DFT results

CaHgO$_{2}$ (R$\bar{3}$m), +1.5% uniaxial strain parallel to [11$\bar{2}$0] | GGA-PBEsol | strain energy per atom: 0.836 meV per atom | uniaxial stress (+ tensile, − compressive): 1.094 GPa
MgCdS2 (R3m), +0.5% uniaxial strain along [0001] | evGW0@r2SCAN | calculated band gap: 3.46 eV
Cl$_{2}$F$_{4}$HfRb$_{2}$ (C2/m) | GGA-PBEsol | Voigt–Reuss–Hill shear modulus: 8.40 GPa | E$_{VRH}$: 21.38 GPa | Hill-averaged Poisson ratio: 0.273 | longitudinal wave velocity of the polycrystalline aggregate: 2.560 km/s | v$_{t}$ (polycrystal): 1.430 km/s
HgMn$_{3}$Te$_{4}$ (P1), -3% uniaxial strain parallel to [010] | r²SCAN | first-shell Hg bond distance (max.): 2.838 Å | avg. transverse strain ε$_{T}$: 0.966 %
Cl$_{3}$Cs$_{2}$IPb (I4mm) | r²SCAN | lowest zone-centre optic mode frequency (negative when imaginary): 10.83 cm⁻¹ | one-third of the trace of the high-frequency dielectric tensor: 3.129 | long-wavelength index of refraction (isotropic average): 1.769
As$_{2}$CaPd$_{2}$ (I4/mmm) | AM05 | calculated band gap: 0.00 eV [experiment: band gap = 0 eV (ThCr2Si2 type, collapsed tetragonal, a metal, no gap)]
Ba$_{6}$HfO$_{8}$ (Fm$\bar{3}$m) | GW (G0W0@r2SCAN) | calculated minimum direct band gap: 3.741 eV
AlCuLaZn$_{2}$ (Imm2) | r2SCAN+D3(BJ) | heat of formation: -0.35 eV/atom
LiScAuGa (F-43m) | GGA-PBEsol (remark: without LO-TO splitting) | ω$_{max}$(Γ): 364 cm⁻¹
CuAu-ordered AlGaN$_{2}$ (P$\bar{4}$m2), pressure: 10 GPa | r²SCAN | ΔV/V$_{0}$: -4.381 %
GeSi5 (P2/m) | GGA-PBEsol | v$_{t}$ (polycrystal): 4.569 km/s | θ$_{D}$ from the mean sound velocity: 550.7 K
As$_{2}$MgNa$_{2}$Zn (P$\bar{4}$m2) | GGA-PBEsol | heat of formation: -0.37 eV/atom
MgBi2Te4 (R-3m) | BEEF-vdW | heat of formation: -0.40 eV/atom
Cs$_{2}$O$_{2}$Pd (Cmc2$_{1}$) | HSE06 | calculated band gap: 2.44 eV
Pd$_{5}$Zn (Cmmm) | r2SCAN+SOC | average volume per atom: 14.6 Å³ per atom
Au$_{5}$Sr (F$\bar{4}$3m) | GGA-PBEsol | ρ(300 K): 25.4 μΩ·cm
B$_{3}$N$_{4}$Ti (Pm) | HSE06 | lowest zone-centre optic mode frequency (negative when imaginary): 202.4 cm⁻¹
Ru$_{2}$Ta (Cmmm) | AM05 | DOS near E$_{F}$ (about ±0.2 eV): 0.983 states/eV per atom
MgCuPd2 (P4/mmm) | r²SCAN | mass per unit volume: 8.776 g/cm3 | mean NN distance: 2.648 Å | unit cell dimension a: 4.194 Å | unit-cell parameter c: 3.235 Å | average distance from the Cu site to its 12 nearest neighbors: 2.754 Å
bismuth sulfochloride (P6$_{3}$mc) | vdW-DF-cx | average volume per atom: 27.6 Å³ per atom [experiment: BiSCl (Pnma): volume = 25.33 Å³/atom (diffraction)]
LaAu2Zn2 (I4/mmm), +1.5% uniaxial strain along [001] | MACE-MPA-0 (machine-learned potential) | lowest zone-centre optic mode frequency (negative when imaginary): 51.63 cm⁻¹
TiIrAgCu (F-43m), on the lattice of TiIrPdCu | rMS-RPBEl | DOS near E$_{F}$ (about ±0.2 eV): 0.581 states/eV per atom | average electron speed at the Fermi level: 4.536 10⁵ m/s
Li2MgBr4 (Cmmm), +1.5% shear strain between [100] and [001] | GGA-PBEsol | lowest zone-centre optic mode frequency (negative when imaginary): 69.42 cm⁻¹
SnGe7C4 (P3m1), +0.5% uniaxial strain along [11-20] | GFN1-xTB (tight binding) | average volume per atom: 16.5 Å³ per atom